DFT results

| crystal | space group | case | theory | volume [Å³/atom] | experiment |
|---|---|---|---|---|---|
| KScO2 | R-3m, no. 166 | - | r²SCAN | 13.7 | - |
| Ba2NCl | R-3m, no. 166 | - | r²SCAN | 27.7 | - |
| TaCo2Al | P4/mmm, no. 123 | - | r²SCAN | 12.6 | - |
| MgZnSe2 | P3m1, no. 156 | - | PBEsol+D3 | 24.1 | - |
| ZB gallium arsenide | - | - | PBE | 24.2 | volume 22.59 Å³/atom (diffraction) |
| B2NAs | P-4m2, no. 115 | -1% biaxial strain in the (001) plane | PBEsol | 9.3 | - |
| Pt | Fm-3m | at 5 GPa | PET-OMAD-S (machine-learned potential) | 14.7 | Pt (Fm-3m) at ambient pressure: volume 15.09 Å³/atom (diffraction) |
| PdBi | P63/mmc, no. 194 | - | PBE | 23.3 | volume 22.04 Å³/atom (diffraction) |
| antifluorite rubidium sulfide | - | +2.4% biaxial strain in the (110) plane | PBEsol | 38.5 | unstrained Rb2S (Fm-3m): volume 37.31 Å³/atom (diffraction) |
| Ag3Al | Fm-3m, no. 225 | - | r²SCAN | 16.7 | - |
| zinc-blende ZnSe | F-43m | +2% biaxial strain in the (111) plane | PET-OMat-S+D3(BJ) (machine-learned potential) | 23.3 | unstrained ZnSe (F-43m): volume 22.55 Å³/atom (diffraction) |
| rock-salt strontium oxide | - | - | PET-MAD-S 1.6+D3(BJ) (machine-learned potential) | 17.0 | volume 17.19 Å³/atom (298 K, diffraction) |
| InGaO2 | R-3m, no. 166 | - | PET-OMat-S (machine-learned potential) | 13.3 | - |
| B2 AuMg | - | - | PET-OMAD-S (machine-learned potential) | 17.2 | volume 17.31 Å³/atom (diffraction) |
| CaAl2Si2-type BaMg2As2 | P-3m1 | - | PW91 | 27.4 | - |
| AlB2-type yttrium diboride | - | -0.75% biaxial strain in the (10-10) plane | r²SCAN | 12.0 | unstrained YB2 (P6/mmm): volume 11.98 Å³/atom (diffraction) |
| titanium trialuminide | Cmmm, no. 65 | - | LDA | 15.3 | - |
| rock-salt zirconium nitride | Fm-3m, no. 225 | - | LDA | 11.6 | volume 11.99 Å³/atom (diffraction) |
| InGaN2 | P3m1, no. 156 | -2% biaxial strain in the (0001) plane | LDA | 12.8 | - |
| InGaAlP3 | P3m1, no. 156 | +2.4% uniaxial strain along [0001] | PET-OMAD-S+D3(BJ) (machine-learned potential) | 21.6 | - |
| NaAlGe | P4/nmm, no. 129 | - | PET-OMat-S (machine-learned potential) | 21.8 | volume 21.46 Å³/atom (diffraction) |
| B2 HfRu | - | - | r²SCAN | 16.9 | volume 16.77 Å³/atom (diffraction) |
| iron diarsenide | Pnnm, no. 58 | at 20 GPa | PET-OMAD-S (machine-learned potential) | 13.3 | FeAs2 (Pnnm) at ambient pressure: volume 15.19 Å³/atom (diffraction) |
| SnPb2S2Se | I4/mmm, no. 139 | - | PET-OMAD-S (machine-learned potential) | 25.9 | - |
| hcp cadmium | P63/mmc, no. 194 | at 1 GPa | PBEsol+D3(BJ) | 19.4 | Cd (P63/mmc) at ambient pressure: volume 21.59 Å³/atom (diffraction) |
| KZnSb | P-6m2 | - | PET-MAD-S 1.6 (machine-learned potential) | 31.3 | KZnSb (P63/mmc): volume 31.24 Å³/atom (diffraction) |
| B11 TiAg | P4/nmm, no. 129 | +3% biaxial strain in the (001) plane | EAM (force field) | 17.9 | unstrained TiAg (P4/mmm): volume 17.17 Å³/atom (diffraction) |
| In3NP2 | P3m1 | - | SevenNet-0 (machine-learned potential) | 22.6 | - |
| niccolite (nickel arsenide) | - | - | PET-OMAD-S (machine-learned potential) | 14.0 | volume 14.07 Å³/atom (diffraction) |
| NaNCO | R3m | +1% biaxial strain in the (11-20) plane | vdW-DF | 15.0 | unstrained NaNCO (R3m): volume 13.93 Å³/atom (diffraction) |
| In2NP | P-4m2, no. 115 | - | PBEsol | 20.0 | - |
| CuAu-ordered GaAlAs2 | - | - | PBE+D3(BJ) | 23.0 | - |